First-principles data

* UB2O6 (C2), sheet, 3 layers: r2SCAN+D4 calculated band gap 2.7 eV
* AlRuZr (P-62m, hexagonal): HSE calculated band gap 0.0 eV
* zirconium diselenide (R-3m, rhombohedral), 2D sheet, 1-layer slab: N12-SX calculated band gap 1.3 eV [expt.: ZrSe2 (P-3m1): band gap 1.1 eV (film, doped, 1 layer, 300 K, ARPES)]
* La3Pt2Cu4 (C2/m), (110) surface, 7.9 Å film: BEEF-vdW calculated band gap 0.0 eV
* TiNaCs2Cl6 (Fm-3m, cubic), (110) surface plane, slab thickness = 7.3 Å: r²SCAN calculated band gap 0.8 eV
* SrYSe2F (P4/nmm), (100) surface, 8.1 Å film: HSE03 calculated band gap 1.4 eV
* Y2Sc5N7 (C2/m): GGA-PBEsol calculated band gap 0.0 eV
* ZrIr2In (I4/mmm), (100) surface, 8.6 Å film: HSE12s+SOC calculated band gap 0.0 eV